Computed values

Within PBE, Li4V2Ga (Pbam, No. 55) is found to have a lattice constant a of 9.877 Å, a lattice constant b of 10.10 Å and a lattice constant c of 2.577 Å. Within LDA, Pt7NiGe2Si6 (Pm) (+1.6% uniaxial strain along [100]) is found to have a lattice constant a of 8.230 Å, a lattice constant b of 3.552 Å, a lattice constant c of 8.107 Å, a density of 12.20 g/cm³, a mean distance to the nearest neighbour of 2.395 Å and a shortest distance from Ni to its first shell of neighbours of 2.343 Å. NaV2F7 (Cmmm) was studied in PBE+U, where its lattice constant a equals 6.400 Å, its lattice constant b equals 10.19 Å and its lattice constant c equals 3.976 Å. Within PBE, SiSbAsO7 (P63) (at 5 GPa) is found to have a lattice constant a of 4.889 Å, a lattice constant c of 12.91 Å, a density of 4.184 g/cm³, a mean distance to the nearest neighbour of 1.753 Å, a shortest distance from Si to its first shell of neighbours of 1.770 Å and a longest distance from Si to its first shell of neighbours of 1.804 Å. Hf3V2Te10 (P-3m1, No. 164) was studied in PBE+D3(BJ), where its lattice constant a equals 3.779 Å, its lattice constant c equals 32.02 Å, its density equals 8.024 g/cm³ and its mean distance to the nearest neighbour equals 2.798 Å. Within PBEsol, MnPtNi6 (P4/mmm, No. 123) (+2% [110] uniaxial strain) is found to have a lattice constant a of 3.591 Å, a lattice constant c of 7.026 Å, a density of 11.04 g/cm³, a mean distance to the nearest neighbour of 2.484 Å, a shortest distance from Ni to its first shell of neighbours of 2.474 Å and a longest distance from Ni to its first shell of neighbours of 2.563 Å. Within r2SCAN, Ti6InSb (P-6m2, No. 187) (external pressure of 7.5 GPa) is found to have a lattice constant a of 5.771 Å, a lattice constant c of 4.678 Å, a density of 6.447 g/cm³ and a mean distance to the nearest neighbour of 2.857 Å. Sc2InN3 (C2/m, No. 12) (+0.8% (001) biaxial strain) was studied in LDA, where its lattice constant a equals 10.59 Å, its lattice constant b equals 3.201 Å, its lattice constant c equals 8.976 Å, its density equals 5.992 g/cm³, its mean distance to the nearest neighbour equals 2.202 Å and its shortest distance from Sc to its first shell of neighbours equals 2.151 Å. LiGaSiO4 (C2/m, No. 12) (external pressure of 8 GPa) was studied in PBEsol, where its lattice constant a equals 9.704 Å, its lattice constant b equals 5.513 Å, its lattice constant c equals 4.696 Å, its density equals 4.461 g/cm³, its mean distance to the nearest neighbour equals 1.721 Å and its shortest distance from O to its first shell of neighbours equals 1.604 Å. SrCuMnF7 (C2, No. 5) was studied in PBE+U, where its lattice constant a equals 10.37 Å, its lattice constant b equals 9.306 Å, its lattice constant c equals 6.054 Å and its β of the conventional cell equals 114.3 °. GaAl7N8 (Pm, No. 6) was studied in PBE, where its lattice constant a equals 5.436 Å, its lattice constant b equals 3.139 Å, its lattice constant c equals 10.10 Å, its density equals 3.571 g/cm³, its mean distance to the nearest neighbour equals 1.905 Å and its β of the conventional cell equals 90.01 °. Within PBE, AgCuNiSn (F-43m, No. 216) is found to have a lattice constant a of 6.298 Å, a density of 9.274 g/cm³ and a mean distance to the nearest neighbour of 2.727 Å. InGa3P3Sb (Pmm2) (+1.2% uniaxial strain along [100]) was studied in PBE, where its lattice constant a equals 4.110 Å, its lattice constant b equals 8.247 Å, its lattice constant c equals 5.738 Å, its density equals 4.599 g/cm³, its mean distance to the nearest neighbour equals 2.455 Å and its shortest distance from P to its first shell of neighbours equals 2.392 Å. Within PBEsol, GeSi3O8 (P2/m) (-1% biaxial strain in the (010) plane) is found to have a lattice constant a of 4.205 Å, a lattice constant b of 2.745 Å, a lattice constant c of 8.435 Å, a density of 4.857 g/cm³, a mean distance to the nearest neighbour of 1.788 Å and a shortest distance from Ge to its first shell of neighbours of 1.841 Å. laffittite (AgHgAsS3) (-0.5% (001) biaxial strain) was studied in PBE, where its lattice constant a equals 6.750 Å, its lattice constant b equals 11.45 Å, its lattice constant c equals 7.921 Å, its density equals 5.647 g/cm³, its mean distance to the nearest neighbour equals 2.370 Å and its shortest distance from As to its first shell of neighbours equals 2.279 Å. Measurements on AgHgAsS3 (Cc) find a = 6.643, c = 7.732 Å (X-ray diffraction, on the paper's own axes). Measurements on unstrained AgHgAsS3 (laffittite, Cc) find a density of 6.11 g/cm³. PbSiO3 (Pm-3m, No. 221) (+1.6% (111) biaxial strain) was studied in PBE, where its lattice constant a equals 3.782 Å, its density equals 8.701 g/cm³, its mean distance to the nearest neighbour equals 2.044 Å, its shortest distance from Pb to its first shell of neighbours equals 2.656 Å, its longest distance from Pb to its first shell of neighbours equals 2.692 Å and its strain normal to the (111) plane equals -0.453 %. Experiment gives unstrained PbSiO3 (P2/c) a density of 6.49 g/cm³ (crystalline). gamma-InSe (R3m, No. 160) was studied in PBE+D3(BJ), where its lattice constant a equals 4.037 Å, its lattice constant c equals 24.90 Å, its density equals 5.492 g/cm³ and its mean distance to the nearest neighbour equals 2.661 Å. In the lab, it shows a = 4.02, c = 25.05 Å (rhombohedral) and a density of 5.53 g/cm³ (rhombohedral). CuPt-ordered InGaSb2 (R3m) (+2% uniaxial strain along [0001]) was studied in PBE, where its lattice constant a equals 4.527 Å, its lattice constant c equals 22.76 Å, its density equals 5.278 g/cm³, its mean distance to the nearest neighbour equals 2.758 Å, its shortest distance from Sb to its first shell of neighbours equals 2.722 Å and its longest distance from Sb to its first shell of neighbours equals 2.900 Å. Within PBE, Pr3FeGeSi (Pnma, No. 62) is found to have a lattice constant a of 12.00 Å, a lattice constant b of 4.288 Å and a lattice constant c of 11.66 Å. RuCoAl2 (Fm-3m, No. 225) (-2.4% [111] uniaxial strain) was studied in PBE, where its lattice constant a equals 5.845 Å, its density equals 7.121 g/cm³, its mean distance to the nearest neighbour equals 2.475 Å, its shortest distance from Ru to its first shell of neighbours equals 2.492 Å, its longest distance from Ru to its first shell of neighbours equals 2.544 Å and its mean transverse strain equals 0.563 %. Pb2ZrSnO6 (Pmm2, No. 25) was studied in r2SCAN, where its lattice constant a equals 4.137 Å, its lattice constant b equals 5.822 Å, its lattice constant c equals 5.913 Å, its density equals 8.400 g/cm³, its mean distance to the nearest neighbour equals 2.110 Å and its shortest distance from Zr to its first shell of neighbours equals 2.035 Å. Nb4InC3 (P63/mmc, No. 194) (-0.8% [0001] uniaxial strain) was studied in PBEsol, where its lattice constant a equals 3.146 Å, its lattice constant c equals 24.55 Å, its density equals 8.250 g/cm³, its mean distance to the nearest neighbour equals 2.285 Å, its shortest distance from C to its first shell of neighbours equals 2.149 Å and its longest distance from C to its first shell of neighbours equals 2.243 Å. ZrVSe4 (Pc, No. 7) (+0.8% (001) biaxial strain) was studied in PBEsol, where its lattice constant a equals 6.291 Å, its lattice constant b equals 6.376 Å, its lattice constant c equals 6.495 Å, its density equals 5.920 g/cm³, its mean distance to the nearest neighbour equals 2.531 Å and its shortest distance from Zr to its first shell of neighbours equals 2.557 Å. Fe9CoPtPd (Pm) (-1.6% uniaxial strain along [001]) was studied in PBEsol, where its lattice constant a equals 5.011 Å, its lattice constant b equals 4.068 Å, its lattice constant c equals 7.029 Å, its density equals 10.00 g/cm³, its mean distance to the nearest neighbour equals 2.449 Å and its shortest distance from Pd to its first shell of neighbours equals 2.472 Å. InAl7N8 (P4/mmm, No. 123) (+2% (001) biaxial strain) was studied in PBEsol, where its lattice constant a equals 3.000 Å, its lattice constant c equals 16.32 Å, its density equals 4.700 g/cm³, its mean distance to the nearest neighbour equals 1.980 Å, its shortest distance from In to its first shell of neighbours equals 2.121 Å and its longest distance from In to its first shell of neighbours equals 2.287 Å. Within PBE+U, Ag3Co3MnO8 (R-3m, No. 166) is found to have a lattice constant a of 5.730 Å and a lattice constant c of 17.82 Å. Within r2SCAN, PbSc2TiO6 (R32, No. 155) (external pressure of 9 GPa) is found to have a lattice constant a of 5.510 Å, a lattice constant c of 13.71 Å, a density of 6.092 g/cm³, a mean distance to the nearest neighbour of 1.959 Å, a shortest distance from O to its first shell of neighbours of 1.827 Å and a longest distance from O to its first shell of neighbours of 1.988 Å. Within r2SCAN, Ge4SSe7 (C2, No. 5) is found to have a lattice constant a of 11.10 Å, a lattice constant b of 5.955 Å, a lattice constant c of 11.21 Å, a density of 4.370 g/cm³, a mean distance to the nearest neighbour of 2.337 Å and a β of the conventional cell of 116.1 °. InGaPAs (Cm, No. 8) (-3% (001) biaxial strain) was studied in PBE, where its lattice constant a equals 13.31 Å, its lattice constant b equals 4.003 Å, its lattice constant c equals 7.309 Å, its density equals 5.007 g/cm³, its mean distance to the nearest neighbour equals 2.439 Å and its shortest distance from In to its first shell of neighbours equals 2.534 Å. Within PBE, Y4Ni9Ge5 (R-3m, No. 166) is found to have a lattice constant a of 5.257 Å and a lattice constant c of 34.57 Å. Pt3NiGeSi3 (Pm) (+1.6% biaxial strain in the (001) plane) was studied in PBE, where its lattice constant a equals 5.633 Å, its lattice constant b equals 3.649 Å, its lattice constant c equals 5.936 Å, its density equals 10.90 g/cm³, its mean distance to the nearest neighbour equals 2.401 Å and its shortest distance from Pt to its first shell of neighbours equals 2.368 Å. K3SbS4 (Cmc21) (-1% biaxial strain in the (001) plane) was studied in PBE, where its lattice constant a equals 10.80 Å, its lattice constant b equals 11.43 Å, its lattice constant c equals 7.858 Å, its density equals 2.516 g/cm³, its mean distance to the nearest neighbour equals 2.683 Å and its shortest distance from S to its first shell of neighbours equals 2.368 Å. Experimentally, K3SbS4 (Cmc21) has a = 10.712, b = 11.289, c = 7.705 Å (diffraction, on the paper's own axes).